First-principles data

- Sn₃Cd₂S₅ (space group C2/m): DFT (PBEsol) volume 22.2 Å³ per atom
- Sb2ScBiSe3Te3 (space group Pm): rev-vdW-DF2 volume 29.7 Å³ per atom
- AgCrSnSe₄ (space group Imma): DFT (PBEsol) volume 23.1 Å³ per atom
- YbIr (space group Pm3̄m): N12 volume 17.8 Å³ per atom [experiment: volume = 18.73 Å³/atom (diffraction)]
- Mg4Pt2PdAg (space group R-3m): r2SCAN meta-GGA volume 16.1 Å³ per atom
- W₃Ir (space group Pm3̄n): HSE06 hybrid DFT volume 15.4 Å³ per atom
- Ni₃CuAl₂ (space group P4/mmm): r2SCAN meta-GGA volume 11.4 Å³ per atom
- PdRhAg (space group P2/m): HSE06 hybrid DFT volume 15.3 Å³ per atom
- Nb2PdPtGe2 (space group Pmc21): DFT-LDA volume 15.5 Å³ per atom
- AlIn₂GaP₃Sb (space group Pm): HSE06 hybrid DFT volume 25.1 Å³ per atom
- Ta2Mo3 (space group R-3m): r2SCAN+SOC volume 16.5 Å³ per atom
- Y2Ni2O5 (space group P42/m): r2SCAN+rVV10 volume 11.3 Å³ per atom
- Sr₂PtCuAl₄ (space group Pm): HSE06 hybrid DFT volume 22.1 Å³ per atom
- TiWO₃ (space group C2/m): r2SCAN meta-GGA volume 10.6 Å³ per atom
- Cu₅CoPt₂Ni₆ (space group Cm): r2SCAN meta-GGA (remark: doubtful) volume 11.7 Å³ per atom
- YGaI₄ (space group C2/m): rVV10 volume 40.3 Å³ per atom